Simulation summary

* Pb3Zn2Te5 in Cm: HSE calculated bandgap 0.66 eV
* Pb5CdSeTe5 in P3m1: HSE03 calculated bandgap 1.02 eV
* V2S5 in Pmmn: HISS calculated bandgap 1.63 eV
* Ti2MoGe6 in C222, -0.5% isotropic strain within the (001) plane: HSE calculated bandgap 0.00 eV
* γ-nitrogen: GW (G0W0 from HSE06) calculated bandgap 13.63 eV; vs expt.: N2 (Pa-3): optical gap = 8.5 eV (film, 6 K, VUV absorption)
* Fe3Mn2Pt4Cu3 in P2/m: r²SCAN calculated bandgap 0.00 eV
* NbMoCo in Cm, pressurized to 7.5 GPa: MS1 calculated bandgap 0.00 eV
* Pb3CdSSe3 in Imm2, +1% uniaxial deformation along [100]: DFT-LDA calculated bandgap 0.74 eV
* Sn4Se3SC4N4F4 in Pm, -1.5% isotropic strain within the (001) plane: EV93 calculated bandgap 2.74 eV
* InPSTe2 in Imm2, at 0.5 GPa: GGA-PBEsol (remark: doubtful: it relaxed to a cell whose proportions differ from the given one's by over 8%) calculated bandgap 0.00 eV
* La3Au3Bi4 in I-43d, pressurized to 2 GPa: HSE calculated bandgap 0.81 eV
* AgPS2 in P4mm: PBEsol+D3(BJ) calculated bandgap 0.00 eV
* ordered MoS0.5Se0.5Te in P3m1: GW (G0W0 from r2SCAN) calculated bandgap 0.65 eV
* Mg2AsN3 in Cmce: DSH calculated bandgap 3.65 eV
* NiAs-type IrSn in P63/mmc, pressurized to 6 GPa: HSE calculated bandgap 0.00 eV
* ZrNbFe2P2 in Pmn21, +1.5% [001]/[010] shear strain: GGA-PBEsol calculated bandgap 0.00 eV